Calculated properties

1. GaAlN2 [R3m], +3% biaxial strain in the (11-20) plane: GW (G0W0 from PBEsol) computed smallest valence-to-conduction band gap at the same k-point 3.447 eV
2. Ga$_2$AlBSb$_4$ [Cm]: LAK computed smallest valence-to-conduction band gap at the same k-point 0.436 eV
3. GeC [P3m1], (0001) in-plane biaxial strain of -4.5%: GW (G0W0 from PBEsol) computed smallest valence-to-conduction band gap at the same k-point 4.153 eV
4. cubic LaAlO$_3$, under uniaxial strain of -3% in the [110] direction: r2SCAN+D3(BJ) computed smallest valence-to-conduction band gap at the same k-point 3.812 eV; vs measured: unstrained LaAlO3 (R-3c): band gap 5.6 eV (single crystal, optical measurement)